DFT results

- BiInTe (Pbam): r2SCAN+rVV10 formation energy -0.31 eV/atom
- CoPt5 (P4/mmm): DFT-r2SCAN mass per unit volume 19.51 g/cc, decomposition energy (negative if stable) 34 meV/atom, cohesive energy (E_coh) 5.59 eV/atom, Fermi-level density of states 1.07 per eV per atom
- rock-salt CaTe (Fm-3m): DFT-HSE06 calculated direct band gap 3.54 eV, calculated band gap with SOC 2.03 eV [experiment: optical gap = 4.1 eV]
- Mg16S15Br (I-43m): r2SCANh calculated bandgap energy 0.00 eV
- NaCl-type ScSe: DFT-r2SCAN average volume per atom 20.4 Å^3/atom [experiment: volume = 20.09 Å³/atom (diffraction)]
- AgP2 (P21/c): DFT-r2SCAN mass per unit volume 4.96 g/cc, decomposition energy (negative if stable) 0 meV/atom, cohesive energy (E_coh) 3.26 eV/atom [experiment: density = 5.01 g/cm³]
- Nb5Pt (Cmmm): DFT-r2SCAN formation energy -0.27 eV/atom
- SrReN3 (C2/c): DFT-r2SCAN mass per unit volume 6.21 g/cc, decomposition energy (negative if stable) 0 meV/atom, cohesive energy (E_coh) 5.43 eV/atom
- Zr7N8 (P-1), Be interstitial (Be(i)): DFT-r2SCAN single-atom beryllium binding energy in the host 0.02 eV, relaxation volume Ω_rel of an interstitial beryllium atom -0.8 Å3, Δμ_tot of the cell upon incorporation of a single Be atom 0.00 Bohr magnetons
- Fe6BP (C2): DFT-r2SCAN max. atomic moment 2.71 Bohr magnetons, Js 1.98 T, spin polarization ratio at the Fermi energy (absolute value) 46 %, min(E_non-FM) − EFM 62 meV per magnetic atom
- Cu16TaP15N32 (I-4): r2SCANh calculated band gap with SOC 2.72 eV, mass per unit volume 5.63 g/cc, decomposition energy (negative if stable) 22 meV/atom
- KTi3NbO9 (Pmn21): DFT-r2SCAN net magnetic moment μ 0.00 μ_B/atom